First-principles data

formula & symmetry & case & method & remark & result & experiment \\
\hline
SnTi2BaO6 & P4/mmm, tetragonal & - & HSE & - & computed energy gap 2.50 eV & - \\
ordered Ge0.75Si0.25 & P21/m, monoclinic & +2% biaxial strain in the (001) plane & r²SCAN & without LO-TO splitting & top zone-centre optical mode 452 cm-1 & - \\
InAl2B2BiSb4 & Imm2, orthorhombic & - & MACE-MPA-0 (machine-learned potential) & - & V/N 25.9 Å³ per atom & - \\
AuPd6Fe2 & Fmmm, orthorhombic & spins ferromagnetic & GGA-PBEsol & - & magnetic moment 0.89 μ_B/atom & - \\
Pt7Ta & Fm-3m, cubic & on the lattice of TaIr7 & HSE & - & computed energy gap 0.00 eV & - \\
TiCs2Cl4IBr & I4mm, tetragonal & - & MACE-MPA-0 (machine-learned potential) & - & E_form -1.81 eV atom⁻¹ & - \\
TiNaSe4 & P21/c, monoclinic & +1% biaxial strain in the (010) plane & HSE & - & length of lattice vector a 13.18 Å; unit cell dimension b 7.331 Å; lattice parameter c 13.22 Å; density ρ 4.192 g cm⁻³; mean nearest-neighbour distance 2.482 Å; d_min(Na–first shell) 2.988 Å & - \\
CrLaO3 & R-3c, rhombohedral & +3% biaxial strain in the (10-10) plane & mBJ & - & highest spin magnetic moment among all atomic sites 2.647 μB & unstrained CrLaO3 (Pnma): ordered moment 2.8 μB (for Cr, give or take 0.2) \\
Al3Pd2RhY2La & Amm2, orthorhombic & +3% uniaxial strain along [001] & r²SCAN & - & N(E) within ~0.2 eV of EF 0.642 states/eV per atom & - \\
P3Cl14Br & I4/m, tetragonal & -1% uniaxial strain along [110] & AM05 & - & computed lowest direct bandgap 2.091 eV & - \\
AlCrF6 & R-3, rhombohedral & - & HLE16 & - & magnetic moment 0.38 μ_B/atom & - \\
ZrHf2Se4Te2 & Cm, monoclinic & at 2 GPa & r2SCAN+D3(BJ) & - & length of lattice vector a 19.68 Å; unit cell dimension b 3.785 Å; lattice parameter c 6.213 Å; density ρ 7.314 g cm⁻³; mean nearest-neighbour distance 2.692 Å; d_min(Te–first shell) 2.847 Å & - \\
Cr2LaSi2 & I4/mmm, tetragonal & +0.8% uniaxial strain along [110] & BEEF-vdW & - & N(E) within ~0.2 eV of EF 0.549 states/eV per atom; highest spin magnetic moment among all atomic sites 2.336 μB & - \\
Cr3V2 & I4/mmm, tetragonal & - & SevenNet-0 (machine-learned potential) & - & E_form -0.13 eV atom⁻¹ & - \\
Mo3CAs & Cmcm, orthorhombic & +1.5% biaxial strain in the (001) plane & HSE & - & V/N 13.6 Å³ per atom & - \\
PtMoHfS6 & P3m1, trigonal & - & r2SCAN+D3(BJ) & - & V/N 19.6 Å³ per atom & - \\